Simulation summary

According to HSE06@PBE, a sheet of InGaSSe [P63mc] (4 layers) (remark: doubtful) has an ionization potential (IP) of 6.10 eV. According to PET-MAD-S 1.6 (machine-learned potential), a neutral Ga-on-Al antisite defect (GaAl) (site 3 of 5) in GaAl₅Sb₆ [Pm] (24-site supercell, all Δμ = 0 relative to the elemental phases) has a defect formation energy of 0.06 eV. According to DFT (PBE), the (11-20) surface of Ca2NCl [P-3m1] (7.2 Å film) has an electron affinity of 1.76 eV. According to PET-OMAD-S (machine-learned potential), GeSc₂SeTe₃ [Imm2] has an E_f of -0.90 eV atom⁻¹. At the LAK level, an In substitutional on Mg (InMg) (next to 3 S and 1 Se) in Mg₂SSe [R3m] (site fraction 1/14) (remark: doubtful: it includes the strain energy of another functional's geometry) shows a substitution energy of 2.53 eV. At the BLYP level, the (110) surface of BeSnP2 [I-42d] (7.6 Å film) (remark: doubtful: it includes the strain energy of another functional's geometry) shows a γ_surf of 0.69 J m⁻². According to DFT (PBEsol), the (100) surface plane of TiNiSi₂ [Pmn2₁] (7.6 Å thick layer) (remark: doubtful: it includes the strain energy of another functional's geometry) has a γ_surf of 1.66 J m⁻². At the DFT-LDA level, a (100) surface slab of TaTiSi₂ (~10 Å thick, indexed on the ordered crystal's axes, outermost Ti replaced by Zr) shows a mean density of states in a window of roughly ±0.2 eV centred on EF of 0.575 states/eV per atom. According to PW91+U, Ti₃WSi₈ [C2] has a mean density of states in a window of roughly ±0.4 eV centred on EF of 0.393 states/eV per atom. According to r2SCAN+D3(BJ), a neutral vacant S site (VS) (site 1 of 4) in NbMo₃S₄Se₄ [Pm] (supercell size: 24 atoms) has an average outward breathing displacement of the defect's nearest neighbours of -0.093 Å and a largest displacement of a host atom of 0.114 Å. At the DFT (PBEsol) level, a freestanding sheet of 3R-molybdenum(IV) sulfide (3 ML) (remark: doubtful) shows an electron affinity of 4.45 eV. Experimentally, MoS2 (P63/mmc) has an electron affinity of 4 eV. At the DFT (PBE) level, the (110) surface plane of rock-salt magnesia (13.4 Å thick layer) shows an electron affinity of 2.45 eV. Measurements on MgO (Fm-3m) find an electron affinity of 0.85 eV. At the DFT (PBEsol) level, a neutral In-on-Ga antisite defect (InGa) in InGaNAs [P3m1] (supercell size: 36 atoms) shows an average outward breathing displacement of the defect's nearest neighbours of 0.214 Å and a largest displacement of a host atom of 0.215 Å. At the r2SCAN meta-GGA level, a neutral Li interstitial defect (Liᵢ) in SiGe [P6₃mc] (supercell size: 32 atoms) shows a largest displacement of a host atom of 0.060 Å. At the DFT (PBE) level, a neutral vacant O site (VO) (site 3 of 3) in Ga₂TiO₅ [C2/c] (32-site supercell, all Δμ = 0 relative to the elemental phases) shows a defect formation energy of 4.76 eV. At the PBE+D3(BJ) level, TiVP₂S₆ [C2] (remark: doubtful) shows a volume per atom of 18.2 A^3/atom. According to r2SCAN+SOC, TaW₂Si₆ [C2/m] has a mean density of states in a window of roughly ±0.2 eV centred on EF of 0.227 states/eV per atom. At the r2SCAN+D3(BJ) level, a neutral vacant Mo site (VMo) (site 1 of 2) in W₂Mo₂SSe₇ [Cm] (24-site supercell, all Δμ = 0 relative to the elemental phases) (remark: doubtful: it includes the strain energy of another functional's geometry) shows a defect formation energy of 5.32 eV. According to SevenNet-0 (machine-learned potential), the (112̄0) surface plane of TaNb₃Mo₂ [P3̄m1] (9.1 Å thick layer) has a γ_surf of 2.47 J m⁻². According to r2SCAN meta-GGA, GaAlPSb [P2221] has a calculated bandgap energy of 0.75 eV. At the r2SCAN+D3(BJ) level, SnSSe [P2₁/m] shows an average interlayer spacing of 6.117 Å. At the DFT-LDA level, the (11-20) surface of CuPt-ordered Ga2PAs [R3m] (4.0 Å film) shows an electron affinity of 3.72 eV. According to DFT (PBE), Hf₆ZrTiN₈ [Cm] has a mean density of states in a window of roughly ±0.4 eV centred on EF of 0.279 states/eV per atom and a Hf₃ZrN₄–Hf₃TiN₄ mixing energy (Imm2 endmembers as reference) of 2.598 meV/atom. At the DFT (PBEsol) level, tarbuttite (HZn₂PO₅) shows an a-axis lattice constant of 5.503 Å, a unit cell dimension b of 5.673 Å, a lattice constant c of 6.518 Å, a ρ_calc of 4.156 g/cc, an average nearest-neighbour interatomic distance of 1.518 Å and an average distance from P to its 4 nearest neighbors of 1.553 Å. As measured, it has a = 5.554, b = 5.699, c = 6.473 Å (powder X-ray diffraction, on the paper's own axes) and a density of 4.14 g/cm³ (tarbuttite).